Simulation summary

| Crystal | Symmetry | Case | experimental value | Method | Remark | Formation energy [eV/atom] |
|---|---|---|---|---|---|---|
| Mg3CdS3Se | Pmmm | - | - | MACE-MPA-0 (machine-learned potential) | - | -1.13 |
| Cd3S2O | Cc | - | - | HSE | - | -0.81 |
| KNaC2 | Pnma | - | - | PET-OMAD-S (machine-learned potential) | - | 0.28 |
| Ba2ZnAsSb | P21/m | - | - | r²SCAN | - | -1.10 |
| wurtzite CdO | P63mc | - | CdO (monteponite, Fm-3m): formation enthalpy = -61.7 kcal/mol (298 K) | MS-PBEl | doubtful: it includes the strain energy of another functional's geometry | -0.90 |
| Ta3NbRu2 | Amm2 | - | - | r²SCAN+D3(BJ)-ATM+SOC | - | -0.31 |
| Mg2Hg4S2Te3Se | P1 | - | - | PET-OMat-S+D3(BJ) (machine-learned potential) | - | -0.43 |
| ZrRu | Cmcm | - | ZrRu (Pm-3m): formation enthalpy = -137 kJ/mol (calorimetry) | GGA-PBEsol | - | -0.50 |
| Sc6Te5 | C2/m | - | - | PET-OMat-S (machine-learned potential) | - | -0.94 |
| La2Fe3CoAs2N2 | Cm | - | - | GGA-PBEsol | - | -0.83 |
| SrNbNO2 | I4cm | - | - | LDA | doubtful: it includes the strain energy of another functional's geometry | -2.66 |
| Hf2Ge | I4/mcm | - | - | SevenNet-0 (machine-learned potential) | - | -0.66 |
| Hf2Ta3Nb2C7 | R-3m | - | - | SevenNet-0 (machine-learned potential) | - | -0.74 |
| BaSrTa2N2O4 | Cm | - | - | HSE | doubtful | -2.51 |
| V4AuSiC2 | P-6m2 | - | - | vdW-DF-C09 | doubtful: it includes the strain energy of another functional's geometry | -0.54 |
| IrRh2CoAl4 | R-3m | - | - | SevenNet-0 (machine-learned potential) | - | -0.95 |
| Rb2ReBr6 | Fm-3m | - | - | PET-OMat-S (machine-learned potential) | not the ground state | -1.16 |
| Zr3Ni4Ge4 | Immm | - | - | GGA-PBEsol | - | -0.81 |
| V5S4 | I4/m | - | - | GGA-PBEsol | - | -1.05 |
| La4AlIn3Se8 | Cm | - | - | r²SCAN | - | -1.59 |
| BaPb3Ca4Te8 | I4/mmm | - | - | WC | doubtful: it includes the strain energy of another functional's geometry | -1.22 |
| LaAg | Pnma | - | - | SevenNet-l3i5 (machine-learned potential) | - | -0.28 |
| RbGeSbBr6 | P312 | - | - | PBEsol+D3(BJ) | doubtful: it includes the strain energy of another functional's geometry | -1.21 |
| Si3C2 | Imm2 | - | - | r²SCAN | - | -0.06 |
| Cu2Ag4Au2Al | Cm | - | - | r²SCAN | - | -0.04 |
| ZnTe | Pmmn | - | ZnTe (zincblende, F-43m): formation enthalpy = -119.2 kJ/mol (298 K) | HSE | - | -0.52 |
| Tl2ZnF4 | I4/mmm | - | - | PET-MAD-S 1.6 (machine-learned potential) | - | -2.25 |
| V3CrAl2C2 | P3m1 | - | - | SevenNet-l3i5 (machine-learned potential) | - | -0.48 |
| CoAuSn2 | P-3m1 | - | - | HSE | - | 0.03 |
| WRhPt | I4mm | - | - | PET-OMAD-S (machine-learned potential) | - | -0.25 |
| TiZrTaSe6 | R3 | two-dimensional crystal, 1-layer-thick film | - | r²SCAN+D3(BJ) | - | -1.15 |
| Ni5Al3 | Cmmm | - | - | MS-PBEl | doubtful: it includes the strain energy of another functional's geometry | -0.59 |